Computed values

At the DFT-PBE level, HfTi3O8 (C2/m) (+1.6% uniaxial strain along [001], other dimensions held) (remark: doubtful) shows a mean electron effective mass of 0.99 electron masses.
At the DFT-PBE level, KHgBr3 (R3c) shows a mean electron effective mass of 0.36 electron masses.
According to DFT-r2SCAN, ordered Sn0.5Ge0.5HfO4 (Cmm2) has a mean electron effective mass of 0.42 electron masses.
According to DFT-PBE, ordered W0.5Mo0.5Te2 (P-6m2) has a mean electron effective mass of 0.46 electron masses.
According to PBE+D3(BJ), ordered SnS0.6Se1.4 (Cm) has a mean electron effective mass of 0.29 electron masses.
According to DFT-PBEsol, Al1 B3 Ga1 N5 (R3m) ((11-20) biaxial strain, ε = +0.75%) (remark: doubtful) has a mean electron effective mass of 0.45 electron masses.
At the DFT (LDA) level, γ-GaSe (R3m) (under biaxial strain of +2.4% in the (0001) plane, other dimensions fixed) (remark: doubtful: the gap is so narrow that the bands may be inverted) shows a mean electron effective mass of 0.07 electron masses. When unstrained GaSe (phase not stated) is measured, the electron mass is 1.6 m_e (along c, indirect-gap conduction band minimum).
According to DFT-r2SCAN, cubic perovskite SrTiO3 ((001) biaxial strain, ε = +1.5%) has a mean electron effective mass of 0.63 electron masses. When SrTiO3 (Pm-3m) is measured, the electron mass is 1.8 mₑ (roughly, a density-of-states mass, at light doping, below 9 K, from the electronic specific heat, on Nb-doped single crystals).